With rVV10, we obtain for Cu3Au-type PdAu₃ a lattice parameter a of 4.144 Å.
Calculations on triclinic Cs₂In₂(Te₄O₁₀)(TeO₃)₂ in P-1, no. 2 with GGA-PBEsol yield a lattice parameter a of 5.806 Å, a unit-cell parameter b of 7.799 Å, a cell length c of 11.172 Å, a lattice angle α of 78.56 deg and an angle between the a and b axes of 70.90 deg.
With r²SCAN0, we obtain for LuFeO₃ orthoferrite a lattice parameter a of 5.523 Å, a unit-cell parameter b of 7.539 Å and a cell length c of 5.188 Å. Measurements on it find a = 5.215, b = 5.554, c = 7.564 Å (orthorhombic perovskite, Pbnm setting, powder XRD, on the paper's own axes).
Calculations on monoclinic Cu₂SnS₃ (dicopper tin trisulfide) in Cc, no. 9 with RPBE yield a lattice parameter a of 6.795 Å, a unit-cell parameter b of 11.770 Å, a cell length c of 6.824 Å and a unit-cell angle β of 109.70 deg. When it is measured, a = 6.65, b = 11.53, c = 6.66 Å (powder, on the paper's own axes).